Q: What does PBE+D3 give for ordered Cd0.5Hg0.5S (P-4m2)?
A: The elastic stiffness constant C33 is 74.65 GPa, the elastic stiffness constant C44 is 21.33 GPa, the Poisson's ratio (Voigt–Reuss–Hill average) is 0.404, the isotropic aggregate VP is 3.756 km s⁻¹, the speed of sound (shear waves, polycrystal) is 1.507 km s⁻¹ and the Debye temperature (elastic) is 173.7 K.

Q: What does HSE06 hybrid DFT give for cinnabar-type HgSe?
A: The computed band gap is 1.03 eV.
As measured, HgSe (F-43m) has a band gap of 0.0 eV (zero-gap material).

Task: estimate the optB86b-vdW result for MnFeNi6 (P4/mmm).
Answer: ΔEf -0.09 eV/atom

Task: estimate the DFT-LDA result for In3Sn2 (Fmmm) (biaxially strained by +2.4% in the (001) plane) (remark: doubtful).
Answer: E_strain 2.747 meV/atom

Task: estimate the GGA-PBE result for ordered Ga0.6Al0.4N (I-4m2) (+1% [100] uniaxial strain).
Answer: computed minimum direct band gap 2.255 eV
In experiments on Ga0.6Al0.4N (alloy, wurtzite, P63mc), the band gap is 4.22 eV (film, 295 K, optical transmission).

Task: estimate the GGA-PBEsol result for Ca2TiPtO6 (C2/m) (biaxially strained by +0.5% in the (010) plane).
Answer: average volume per atom 11.2 A^3/atom

Q: What does HSE06@PBE give for NbOCl3 (P-42_1m) (+1.2% [100] uniaxial strain)?
A: The computed minimum direct band gap is 4.590 eV.

Task: estimate the r2SCAN meta-GGA result for a 2D sheet of Ge2MoCrSe6 (remark: not the ground state).
Answer: magnetic moment 0.60 μ_B/atom

Q: What does r2SCAN meta-GGA give for ordered Mg0.25Cd0.25Hg0.5Te (Pmm2)?
A: The ΔEf is -0.49 eV/atom.

Task: estimate the GGA-PBE result for ordered GaP0.5Sb0.5 (P3m1) (remark: without LO-TO splitting).
Answer: ω_max(Γ) 326 cm⁻¹

Q: What does PBE+D3(BJ) give for In2Ga2As3Sb (Pm)?
A: The computed band gap is 0.00 eV.

Task: estimate the GGA-PBEsol result for La3TiBi2O9 (Cmmm).
Answer: ΔEf -2.27 eV/atom

Task: estimate the PET-OMat-S (machine-learned potential) result for Ge3C (R3m).
Answer: average volume per atom 17.6 A^3/atom

Task: estimate the rev-vdW-DF2 result for W3VS5Se3 (P3m1) (+1% biaxial strain in the (0001) plane).
Answer: average volume per atom 19.0 A^3/atom

Task: estimate the r2SCAN meta-GGA result for a 2D sheet of MgI2.
Answer: lattice constant a 4.181 angstrom, average nearest-neighbor distance 2.932 angstrom and thickness d from the bottommost to the topmost atom 3.328 angstrom

Q: What does AM05+SOC give for ordered Sn0.25Ge0.75S0.25Se0.75 (Pmm2)?
A: The computed band gap is 0.00 eV.

Task: estimate the HSE06 hybrid DFT result for GeTiO4 (P6_3mc) (remark: doubtful: it includes the strain energy of another functional's geometry).
Answer: configurational energy (P-6m2 ordering taken as zero) -11.41 meV/atom

Q: What does GGA-PBE give for ordered AlAs0.5P0.5 (P2_1/m) (with the lattice vectors of Ga2AsP) (remark: doubtful)?
A: The effective mass of electrons is 0.21 m_e.

Q: What does GGA-PBE give for O3-type NaCrS2 (R-3m)?
A: The ΔEf is -0.95 eV/atom.

Task: estimate the GGA-PBEsol result for Sr3LaTaAl3O12 (Amm2) (-1.6% uniaxial strain along [100]).
Answer: maximum first-shell bond length around oxygen 1.979 angstrom and mean lateral strain ε_lat 0.447 %

Q: What does GGA-PBE give for CsRbO (F-43m) (biaxially strained by -0.5% in the (001) plane)?
A: The E_strain is 0.278 meV/atom and the half-trace of the in-plane stress tensor (compression negative) is -0.303 GPa.

Q: What does DFT-LDA give for cubic PbZrO3?
A: The computed band gap is 2.33 eV.

Task: estimate the PET-OMat-S (machine-learned potential) result for 4H-ZnS (biaxially strained by -0.75% in the (0001) plane).
Answer: average volume per atom 20.0 A^3/atom
In the lab, unstrained ZnS (4-layer polytype, P63mc) shows a volume of 19.81 Å³/atom (diffraction).

Task: estimate the MACE-MPA-0 (machine-learned potential) result for edgarbaileyite (Hg6Si2O7).
Answer: average volume per atom 18.3 A^3/atom
As measured, it has a volume of 16.74 Å³/atom (diffraction).

Q: What does GGA-PBEsol give for a 2D sheet of AsSbI6 (remark: without LO-TO splitting)?
A: The ω_max(Γ) is 199 cm⁻¹.

Q: What does PBE+U give for Na4MnCu3F12 (Im-3m)?
A: The lattice constant a is 8.096 angstrom.

Task: estimate the PET-OMAD-S (machine-learned potential) result for HfW2Si6 (C222).
Answer: B0 186 GPa

Q: What does GGA-PBE give for Mn2Fe3CoNi4 (P4mm)?
A: The density of states N(E) averaged over approximately EF ± 0.2 eV is 1.129 states/eV per atom, the spin polarization ratio near the Fermi energy is 21.37 % and the largest on-site spin moment is 2.625 μ_B.

Q: What does HSE06 hybrid DFT give for SnO2 (P4_2/nmc) (with the lattice vectors of ZrO2)?
A: The computed band gap is 2.18 eV.
In experiments on unstrained SnO2 (phase not stated), the band gap is 3.6 eV (macroscopic bulk).

Q: What does GGA-PBEsol give for LaAgO3 (Pm-3m) (pressure: 5 GPa)?
A: The density of states N(E) averaged over approximately EF ± 0.2 eV is 0.167 states/eV per atom.

Q: What does GGA-PBEsol give for ordered Mg0.5Cd0.5WO3 (Pmn2_1) (biaxially strained by -1.2% in the (010) plane) (remark: doubtful: the average over energy may be far from the value at the Fermi level itself, and can even change the other way)?
A: The density of states N(E) averaged over approximately EF ± 0.4 eV is 0.358 states/eV per atom.

Q: What does r2SCAN meta-GGA give for Hf2Ti3NbN6 (C2/m)?
A: The minimum first-shell distance around Hf is 2.148 angstrom and the maximum first-shell bond length around hafnium is 2.244 angstrom.